Calculated properties

Crystal, Space group, System, measured, Method, Remark, Calculated E_gap [eV]
Cs2TlAlCl6, Fm-3m, +0.75% biaxial strain in the (111) plane, -, HSE06, -, 4.85
Ag₂Ca₃Ga, P4/mmm, (100) plane strained biaxially by +2%, -, rev-vdW-DF2, -, 0.00
Ti2Pd2GeSi, Pmc21, -, -, HSE06, -, 0.00
Fe₁₃Ga₃, Amm2, at 10 gigapascals, -, r2SCAN, -, 0.00
C₉H₈BrNO, P1̄, at 8 gigapascals, -, HSE06+D3(BJ), -, 3.75
F₆FePt, R3̄, -, -, HSE06, "doubtful: the run may have ended in a false, metastable or unconverged electronic or spin state", 0.00
Nb₄P₅, I4/m, (001) plane strained biaxially by -0.5%, -, GAM, -, 0.00
As₂La₂SSc₄, Cm, (001) plane strained biaxially by -2.4%, -, rMS-RPBEl, -, 0.00
Ba3Al2In4, C2/m, at 3 GPa, -, HISS, -, 0.00
C₆H₁₀Cl₄N₄Ni, P1̄, -, -, HSE06+D3, -, 3.73
δ-NV, -, at 4 gigapascals, "NV (NaCl type, Fm-3m) at ambient pressure: band gap = 0 eV (a metal, no gap)", r2SCAN, -, 0.00
GaO₄Sb, Pnc2, -, -, HSE06, -, 3.15
MgMnO₆Te, P312, at 2 gigapascals, -, HSE06, not the ground state, 3.75
Ca₃OSi, Imma, +1% strain applied along the [100] axis, "unstrained Ca3OSi (Imma): band gap = 0.87 eV (powder, diffuse reflectance)", HSE06, -, 0.58
Al6Ge5, R-3c, -, -, HSE06, -, 0.85
RbSb₂TlZn₂, P3̄m1, -, -, LDA, -, 0.17
γ-CuI, F4̄3m, -, "band gap = 2.95 eV (sphalerite, 298 K, direct)", LDA+U, -, 1.89
C₁₈H₁₀Cl₂O₂S₂, P1̄, at 3 gigapascals, "C18H10Cl2O2S2 (P-1) at ambient pressure: optical gap = 2.08 eV (295 K, optical spectroscopy)", r2SCAN50, -, 4.18
CdMg₂S₄Zn, P3m1, -, -, DD-r2SCANH, -, 3.69
Mo₂S₂SeTe, -, "two-dimensional (2D) nanosheet, under an in-plane biaxial strain of +2.4%", -, GW (G0W0@r2SCAN), -, 1.92
Hf₃N₆RuZr₂, P3m1, -, -, HSE06, -, 0.00
F₆Li₂Si, P321, -, -, HSE06, -, 11.02
Li4In2Al2Se3S5, P1, +1% biaxial strain in the (100) plane, -, CAM-B3LYP, -, 6.25
Ge₄La₂Pt₃Rh, P4̄m2, -, -, PBEsol+DMFT, -, 0.00